First-principles data

crystal; space group; system; functional; remark; result; measured
langasite-type Ba3Ga3Si2TaO14; -; substitutional Zn on the Ga site, on 1 of 6 sublattice sites; HISS; -; "calculated widest gap near the Fermi level 4.945 eV; calculated gap between filled and empty levels 0.403 eV; net spin moment of the cell 1 μB; largest spin moment on one atom 0.382 μB"; -
Po6Bi2As4Se3; C2/m; -; r2SCAN+D3(BJ); -; volume 30 Å³ per atom; -
In2Al6AsSb7; P3m1; -; r2SCAN; -; "lattice constant a 4.381 Å; lattice constant c 28.87 Å"; -
TiPt2S5Se; P3m1; substitutional P on the Se site, on 1 of 4 sublattice sites; LDA; -; calculated gap between filled and empty levels 0.000 eV; -
ordered Ag2SiSe0.5S0.5Te2; Cm; -; mBEEF; doubtful: it includes the strain energy of another functional's geometry; energy of mixing from Ag2SiSeTe2 and Ag2SiSTe2 in the Cmc21 structure 0.279 meV/atom; -
D024 ZrPt3; P63/mmc; (0001) surface, 6.9 Å film; SG4; -; density of states within about 0.2 eV of the Fermi level 0.644 states/eV per atom; -
rock-salt PbSe; Fm-3m; Br substituting for Se, 1 in 16; HSE06; doubtful: it includes the strain energy of another functional's geometry; substitution energy 0.3 eV; -
TiRhCuSn; F-43m; substitutional Hf on the Ti site, on 1 of 8 sublattice sites; r2SCAN+SOC; -; substitution energy -0.1 eV; -
CuSnSb; P3m1; neutral Sn interstitial, 27-atom cell; TASK; -; density of states within about 0.4 eV of the Fermi level 0.396 states/eV per atom; -
CdSnO3; P2_1/m; -; HSEsol; -; calculated band gap 2.4 eV; CdSnO3 (Pnma): optical gap 3.0 eV (at an unstated temperature)
NaAg2TlSe2; P-3m1; -; HSE06; -; energy of formation -0.5 eV per atom; -
ordered Ga0.4Al0.6N; Imm2; -; PBEsol; -; volume 11 Å³ per atom; -
V2MoAu; P4/nmm; (101) surface, 9.0 Å film; BEEF-vdW; -; density of states within about 0.2 eV of the Fermi level 1.103 states/eV per atom; -
beta′-Mg9Si5; -; -; TM; doubtful: it includes the strain energy of another functional's geometry; energy of formation -0.1 eV per atom; -
NpOs2Si2; I4/mmm; -; HSE06; -; net moment 0.8 μB per atom; -
Ba2MgIrO6; Fm-3m; -; PBEsol; "not the ground state; doubtful"; density of states within about 0.4 eV of the Fermi level 0.376 states/eV per atom; -
Y2SSeH2; P-3m1; neutral S-on-Se antisite defect, 54-atom cell, chemical potentials of the pure elements; PBEsol; -; defect formation energy -0.4 eV; -
Al2CS; I-42d; (110) surface, 7.1 Å film; rMS-RPBEl; doubtful: it includes the strain energy of another functional's geometry; surface energy 1.4 J/m²; -
CaCu2Si(10-10) surface; R-3m; 7.1 Å thick; r2SCAN+rVV10; doubtful: it includes the strain energy of another functional's geometry; surface energy 1.6 J/m²; -
Y3Zr3TaN8; R-3m; neutral Y self-interstitial, 60-atom cell, chemical potentials of the pure elements; r2SCAN; doubtful; defect formation energy -3.2 eV; -
1T-TaS2; P-3m1; substitutional Cr on the Ta site, on 1 of 9 sublattice sites; r2SCAN+rVV10; -; substitution energy 0.7 eV; -
SrBiSe2F; P4/nmm; ultrathin sheet, 2 monolayers; MS-PBEl; -; electron affinity 4.7 eV; -
Ti8PbO9; R3m; dopant pair: middle; HISS; -; density of states within about 0.4 eV of the Fermi level 0.176 states/eV per atom; -
Ca2RhGeSn; C2/m; (010) surface, 6.6 Å film; PBEsol; -; density of states within about 0.2 eV of the Fermi level 0.622 states/eV per atom; -